First-principles data

crystal  symmetry  system  method  remark  result  measured
Sr2HfRuO6  I4/m  -  MACE-MPA-0 (machine-learned potential)  without LO-TO splitting  top optical phonon 730 cm⁻¹  -
PdAuBi4Sb4  C222  -  MACE-MPA-0 (machine-learned potential)  -  volume 28.2 Å³ per atom  -
ZrWC2  P-6m2, #187  +2% (0001) biaxial strain, out-of-plane dimension fixed  revPBE  -  density of states within about 0.2 eV of the Fermi level 0.678 states/eV per atom; mean Fermi velocity 2.836 10⁵ m/s; energy relative to the unstrained cell 16.69 meV/atom; mean in-plane stress, positive in tension 11.08 GPa  -
ZrHfSi2  P21/m  -  PET-MAD-S 1.6 (machine-learned potential)  -  bulk modulus 135 GPa  -
calomel (dimercury dichloride)  -  -  DFT-LDA  -  lowest optical phonon at the zone centre (negative if imaginary) 39.99 cm⁻¹  -
AgTe  Pnma, #62  -  DFT (PBE)  -  volume 27.3 Å³ per atom  volume 25.74 Å³/atom (diffraction)
molybdenum monoarsenide  I4_1md, #109  -  rev-vdW-DF2  -  density of states within about 0.2 eV of the Fermi level 0.739 states/eV per atom; mean Fermi velocity 3.319 10⁵ m/s  -
Cr2MnFe  P4/mmm, #123  -  DFT-LDA  doubtful: it includes the strain energy of another functional's geometry  energy of formation 0.14 eV per atom  -
ScInN2  C2/m, #12  -0.75% isotropic strain within the (001) plane  r2SCAN meta-GGA  doubtful  hole mass (harmonic mean over directions) 0.560 m_e  -
Hf4ZrN5  R-3m  +3% biaxial strain in the (010) plane  DFT (PBEsol)  -  lattice constant c 40.19 Å; density 12.24 g/cm³; mean distance to the nearest neighbour 2.252 Å; shortest distance from Hf to its first shell of neighbours 2.227 Å; longest distance from Hf to its first shell of neighbours 2.323 Å; strain normal to the (010) plane -1.947 %  -
chalcopyrite LiInTe2  I-42d  +1.5% biaxial strain in the (001) plane  SevenNet-l3i5 (machine-learned potential)  -  lowest optical phonon at the zone centre (negative if imaginary) 39.78 cm⁻¹  -
PbSi2C2Sn  P3m1, #156  -  PET-OMat-S (machine-learned potential)  -  lowest optical phonon at the zone centre (negative if imaginary) 23.67 cm⁻¹  -
stannic selenide  Ibam, #72  +1.5% [100] uniaxial strain  PET-OMAD-S+D3(BJ) (machine-learned potential)  -  volume 28.4 Å³ per atom  unstrained SnSe2 (P-3m1): volume 25.73 Å³/atom (diffraction)
TaNb4CN4  Amm2, #38  4 GPa  rev-vdW-DF2  -  density of states within about 0.2 eV of the Fermi level 0.318 states/eV per atom  -
indium gallium zinc oxide  R3m, #160  -3.6% [0001] uniaxial strain  DFT (PBEsol)  -  energy relative to the unstrained cell 8.577 meV/atom; uniaxial stress, positive in tension -6.202 GPa  -
orthorhombic thallous chloride  -  -  PET-OMAD-S (machine-learned potential)  -  bulk modulus 19 GPa  TlCl (cubic, Pm-3m): bulk modulus 23.56 GPa
Y3Si6N11  P4bm, #100  -2.25% isotropic strain within the (110) plane  TPSS  -  hole mass (harmonic mean over directions) 1.489 m_e  -
Pb3HgS3Se  Pm  -  DFT (PBE)  -  mean electron mass 0.39 electron masses  -
Sn2GeSi3N8  Pm, #6  +2.25% [010]/[100] shear strain  DFT (PBE)  -  mean electron mass 0.32 electron masses  -
InHfN2F  P-6m2  on the lattice of GaHfN2F  DFT (PBE)  -  calculated smallest direct gap 1.083 eV  -
V6CN5  P2/m, #10  -  r2SCAN meta-GGA  -  volume 8.7 Å³ per atom  -
Mg2Cd2Se3Te  Cm, #8  -  PBE+D3(BJ)  -  calculated band gap 1.16 eV  -
Sn3MgO4  Amm2  -  DFT (PBE)  -  calculated smallest direct gap 1.957 eV  -
YLuSi2O7  C2, #5  -  DFT-LDA  -  calculated band gap 4.68 eV  -
Ni2GeSi  Pmc2_1, #26  -  RPBE  -  density of states within about 0.2 eV of the Fermi level 0.305 states/eV per atom  -
NiFeTiO5  Amm2, #38  -  r2SCAN meta-GGA  -  net moment 0.00 μB per atom  -
Cd4S3Se  P-43m, #215  +1% [110] uniaxial strain  DFT (PBE)  -  mean electron mass 0.10 electron masses  -
VMoTe2  P-3m1  -  MACE-MPA-0 (machine-learned potential)  -  volume 21.6 Å³ per atom  -
WMoSSe3  P3m1, #156  -1.6% [11-20] uniaxial strain  vdW-DF-cx  -  calculated band gap 0.51 eV  -
Al2PN  P-4m2, #115  -  DFT (PBE)  -  lowest optical phonon at the zone centre (negative if imaginary) 211.3 cm⁻¹  -
PbAl2ZrO6  P4/mmm  -  PBE0@PBE  -  calculated smallest direct gap 4.748 eV  -
Ni4FeRu3  R-3m, #166  7.5 GPa  LAK  -  density of states within about 0.2 eV of the Fermi level 0.849 states/eV per atom; spin polarisation near the Fermi level -2.11 %; largest spin moment on one atom 3.127 μB  -